B20 MnSi: theory against experiment

C11. Calculations give 352 GPa with DFT (r2SCAN), 394.7 GPa with DFT-PBE, 317.9 GPa with PET-OMat-S (machine-learned potential), 334.8 GPa with MACE-MPA-0 (machine-learned potential) and 415.7 GPa with DFT-PBEsol. In the lab it is 316.5 GPa (cubic B20, single crystal, 300 K, resonant ultrasound spectroscopy), 320.4 GPa (cubic B20, single crystal, 34 K, resonant ultrasound spectroscopy) and 321 GPa (B20 cubic, 6.5 K).

Net moment. Calculations give 0.01 μB/atom with r2SCAN0, 0.442 μB/atom with N12, 0.493 μB/atom with TPSS, 0.478 μB/atom with vdW-DF-C09, 1.034 μB/atom with LAK, 1.01 μB/atom with DFT (r2SCAN), 0.463 μB/atom with rev-vdW-DF2, 1.205 μB/atom with hybrid DFT (HSE06), 0.01 μB/atom with PBE0, 0.459 μB/atom with DFT-PBEsol, 1.043 μB/atom with MGGAC, 0.371 μB/atom with DFT (LDA), 0.47 μB/atom with vdW-DF-cx and 0.47 μB/atom with vdW-DF3-opt2. Measurements give 0.2 μB (saturation moment per atom, below Curie temperature).

Volume. Calculations give 13.87 Å³/atom with r2SCAN0, 11.27 Å³/atom with PET-OMATPES (a learned potential that was trained on r2SCAN), at its own relaxed structure and not DFT's, 11.33 Å³/atom with MS2, 13.34 Å³/atom with hybrid DFT (HSE06), 11.77 Å³/atom with MACE-MPA-0 (a learned potential that was trained on PBE), at its own relaxed structure and not DFT's, 11.65 Å³/atom with r2SCAN+D3, 10.9 Å³/atom with DFT (LDA), 11.17 Å³/atom with DFT-PBEsol, 11.82 Å³/atom with DFT (r2SCAN), 11.73 Å³/atom with SCAN, 13.14 Å³/atom with PBE0, 11.08 Å³/atom with revTPSS, 11.53 Å³/atom with DFT-PBE and 11.33 Å³/atom with CHGNet 0.3.0 (machine-learned potential). In the lab it is 11.82 Å³/atom (diffraction).